First-principles data

- MnNiN2 in I-42d, Pt substituting for Ni, 1 in 8: DFT (r2SCAN) substitution energy E_sub 1.6 eV
- MgLaCu₂, (10-10) surface slab, about 8 Å thick: HSE03 theoretical band gap 0.0 eV
- In₂NP in #8, neutral vacancy on the indium sublattice (site 1 of 6), 36-atom cell, from the pure elements: mBEEF (remark: doubtful: it includes the strain energy of another functional's geometry) defect formation enthalpy ΔHf 3.8 eV
- Li₄OBr₂(100) surface in #139, 3.9 Å film: DFT (r2SCAN) theoretical smallest direct gap 4.603 eV
- Mg2Cd2S3Te in P3m1, (11-20) surface, 4.2 Å film: DFT (LDA) (remark: doubtful: it includes the strain energy of another functional's geometry) surface formation energy 0.4 J m⁻²
- pyrite-type PdN₂ in #205, lithium on the palladium site, 1 in 16: DFT (PBEsol) theoretical E_gap (HOMO-LUMO) 0.000 eV
- HfSe in #109, bismuth on the hafnium site, 1 in 18: hybrid DFT (HSE06) theoretical E_gap (HOMO-LUMO) 0.000 eV
- FeCo₂ in #11: DFT (PBEsol) average volume per atom 10 A^3/atom
- CaNbB₄ in #191: r2SCAN+D3(BJ) ΔEf -0.6 eV/atom
- CaYCu₂Ga₄(110) surface in #38, 8.9 Å film: r2SCAN+SOC work function 3.3 eV
- 2H-WS2 in P63/mmc, Rh substituting for W, 1 in 8: r2SCAN+rVV10 (remark: doubtful: the moment doesn't fit the electron count, so bands are partly filled on this k-mesh) net spin magnetic moment per cell 2.309 μB, maximum local spin moment 0.703 μB
- Ti₂Te₃ in #148, arsenic on the tellurium site, 1 in 18: hybrid DFT (HSE06) DOS within ~0.4 eV of EF 0.452 states/eV per atom
- NaCl-type ScSe, vanadium on the scandium site, 1 in 16: DFT (PBEsol) DOS within ~0.4 eV of EF 0.636 states/eV per atom, spin polarization near EF 7.46 %, net spin magnetic moment per cell 2.82 μB, maximum local spin moment 2.449 μB
- YNi₂Al₂(100) surface in #139, 3.9 Å film: DFT (PBEsol) work function 4.1 eV
- Ce2U2B3C5 in Pmm2: DFT (PBEsol) average volume per atom 12 A^3/atom
- K7TaAs4 in Pmn21, neutral As vacancy (8-fold site), 24-atom cell: PBE0 theoretical maximum gap around the Fermi energy 1.636 eV, theoretical E_gap (HOMO-LUMO) 1.636 eV, net spin magnetic moment per cell 1 μB, maximum local spin moment 0.564 μB [expt.: undoped K7TaAs4 (Pmn21): band gap = 1.8 eV]
- Ti3WAl2C2 in P3m1, Zr substituting for Ti (site 2 of 3), 1 in 12: BEEF-vdW DOS within ~0.4 eV of EF 0.400 states/eV per atom
- Ru₂CoCuAl₄(110) surface in #99, 6.3 Å film: HISS (remark: doubtful) work function 4.8 eV
- Cd3PbTa4O14 in R-3m: MACE-MPA-0+D3(BJ) (machine-learned potential) average volume per atom 13 A^3/atom
- AuSb(110) surface in #225, 6.0 Å film: DFT (LDA) theoretical band gap 0.0 eV
- CoCuSnBi(11-20) surface in #156, 6.1 Å film: SevenNet-l3i5 (machine-learned potential) surface formation energy 0.8 J m⁻²
- In₂AlN₃ in #186, neutral vacancy on the nitrogen sublattice (next to 3 Al and 1 In), 48-atom cell, from the pure elements: hybrid DFT (HSE06) (remark: doubtful: it includes the strain energy of another functional's geometry) defect formation enthalpy ΔHf 3.8 eV
- Co2NiAg in P4mm, (110) surface, 5.5 Å film: PBEsol+DMFT theoretical band gap 0.0 eV
- Fe in #225, vanadium at a substitutional site, 1 in 27: DFT (PBEsol) (remark: doubtful: the cells may be in different spin or electronic states, so their differences needn't come from the stated change) net spin magnetic moment per cell 4.384 μB
- Mg₂NiBr₆ in #12, 2D form, 2 layers: HSE06+D3 maximum local spin moment 1.614 μB
- SrTlO2Br in P21/m, (010) surface, 8.7 Å film: DFT (PBEsol) EA 3.6 eV
- TiAl₇ in #225: DFT (LDA) DOS within ~0.4 eV of EF 0.614 states/eV per atom
- Ir₆Al₂B, (111) surface slab, about 9 Å thick (on the ordered crystal's own axes), with In for the outermost Al: DFT (PBEsol) DOS within ~0.2 eV of EF 0.876 states/eV per atom
- RhCoPt₂(10-10) surface in #166, 7.8 Å film: DFT (PBEsol) work function 5.3 eV
- Mo₂V₂STe₇ in #156, indium on the vanadium site (6-fold site), 1 in 6: rVV10 DOS within ~0.4 eV of EF 0.529 states/eV per atom, spin polarization near EF 16.91 %, net spin magnetic moment per cell 6.324 μB, maximum local spin moment 1.385 μB
- Pb₂GeBr₆ in #162, neutral argon interstitial defect, 27-atom cell: rVV10 theoretical maximum gap around the Fermi energy 2.025 eV, theoretical E_gap (HOMO-LUMO) 2.025 eV
- BaMgBiH(11-20) surface in #156, 4.8 Å film: hybrid DFT (HSE06) theoretical smallest direct gap 1.771 eV